Simulation summary

VSnO4 (Cmmm) by PBEsol+SOC → largest spin moment on one atom 0.999 μB, largest orbital moment on one atom, in size 0.031 μB
(110)-oriented thortveitite-type Mn₂As₂O₇ surface, 5.2 Å thick film by HSE06 hybrid DFT (remark: not the ground state; doubtful: the result may have an error that comes from the set-up or the analysis) → largest spin moment on one atom 4.377 μB
perovskite CrInO₃ by HSE06 hybrid DFT (remark: not the ground state) → largest spin moment on one atom 2.600 μB; vs measured: ordered moment = 2.5 μB (for Cr, 1.5 K, neutron powder diffraction)
TiBr₂I (Cmcm, no. 63) by HSE06+D3(BJ) (remark: doubtful: the cell's symmetry or starting geometry may have kept it from a lower structure) → largest spin moment on one atom 0.216 μB
VBiMnO₅ (P1̄, no. 2) by DFT (PBEsol) → largest spin moment on one atom 3.976 μB
Cr₂MnO₈, isolated sheet by DFT-LDA → largest spin moment on one atom 2.664 μB
scheelite-type MoSrO₄ (I4₁/a, no. 88), hydrogen incorporated on the oxygen sublattice, H doping level: 2.5% by HSE06 hybrid DFT (remark: doubtful: differences from other cells or methods may come from unequal k-meshes, smearings or other settings) → largest spin moment on one atom 0.464 μB
wurtzite ZnSe, antimony incorporated on the selenium sublattice, 1-in-18 replacement by r2SCAN meta-GGA → largest spin moment on one atom 0.214 μB
(110)-oriented RuNaRb₂F₆ surface (Fm3̄m, no. 225), 6.0 Å thick film by r2SCAN+D3(BJ) → largest spin moment on one atom 0.688 μB
SiO₂ (P1, no. 1), niobium incorporated on the silicon sublattice (site 2 of 4), Nb doping level: 25% by DD-RSH-CAM (remark: doubtful: differences from other cells or methods may come from unequal k-meshes, smearings or other settings) → largest spin moment on one atom 0.480 μB
(111)-oriented RuRb₂I₆ surface (Fm3̄m, no. 225), 19.1 Å thick film by DFT (PBEsol) → largest spin moment on one atom 1.270 μB
(100)-oriented BiTb₂O₂ surface (I4/mmm, no. 139), 5.8 Å thick film by HSE06 hybrid DFT → largest spin moment on one atom 5.911 μB
Ta₂BaAs₂O₁₁ (R3̄m, no. 166), germanium incorporated on the arsenic sublattice, Ge doping level: 25% by HSE06 hybrid DFT (remark: doubtful: the cell's symmetry or starting geometry may have kept it from a lower structure) → largest spin moment on one atom 0.631 μB
V₄MgO₁₀ (Amm2, no. 38) by HSE06 hybrid DFT → largest spin moment on one atom 0.773 μB
CoAuF₆ (P1̄, no. 2), isolated sheet, 1-layer slab by rMS-RPBEl → largest spin moment on one atom 3.078 μB
Ir₂Ca₅SrO₁₂ (P1, no. 1) by DFT-LDA → largest spin moment on one atom 0.001 μB
K8Sc4In4PO15 (Cm) by MS-B86bl → largest spin moment on one atom 0.321 μB
(100)-oriented Ga₃CuEu surface (I4mm, no. 107), 8.4 Å thick film by DFT (PBEsol) (remark: not the ground state) → largest spin moment on one atom 6.831 μB
Na2CrF4 (P21/c), (010) surface, 4.7 Å film by r2SCAN+rVV10 → largest spin moment on one atom 3.185 μB
NiRb₃O₂ (P4₂/mnm, no. 136) by HSE06 hybrid DFT → largest spin moment on one atom 0.941 μB
CoCu₂Ba₂O₂SeS (Cmmm, no. 65) by HSE06 hybrid DFT → largest spin moment on one atom 2.626 μB
PtMnSe₄ (C2/m, no. 12), isolated sheet, 2L by r2SCAN+rVV10 (remark: not the ground state) → largest spin moment on one atom 3.369 μB
V₄MgS₈ (F4̄3m, no. 216) by DFT (PBEsol) → largest spin moment on one atom 1.310 μB
(001)-oriented GdP₅ surface (P2₁/m, no. 11), 15.5 Å thick film by TASK → largest spin moment on one atom 6.799 μB
(100)-oriented NiCuO₂ surface (C2/m, no. 12), 12.1 Å thick film by HSE12s (remark: doubtful) → largest spin moment on one atom 1.740 μB
SrMoF6 (I4/m), (110) surface, 4.3 Å film by HSE06 hybrid DFT → largest spin moment on one atom 1.738 μB
V₃O₇ (Pmmn, no. 59) by r2SCAN+D3(BJ) → largest spin moment on one atom 0.633 μB
V₂BaP₄O₁₄ (P1̄, no. 2) by DFT-LDA → largest spin moment on one atom 1.806 μB
(100)-oriented IrRb₄O₄ surface (I4/m, no. 87), 12.2 Å thick film by r2SCAN meta-GGA (remark: not the ground state) → largest spin moment on one atom 1.361 μB
Ac₂SiBr₂, neutral silicon antisite on the bromine site in a sheet, 35-atom simulation cell by DFT (PBEsol) → largest spin moment on one atom 0.029 μB
(100)-oriented MnAuCs₂Br₆ surface (I4/mmm, no. 139), 11.6 Å thick film by DFT (PBEsol) → largest spin moment on one atom 3.726 μB
orthorhombic perovskite ZrSrO₃ (Pnma, no. 62), bismuth incorporated on the strontium sublattice, 1-in-8 replacement by DFT (PBEsol) (remark: doubtful: the result may have an error that comes from the set-up or the analysis) → largest spin moment on one atom 0.178 μB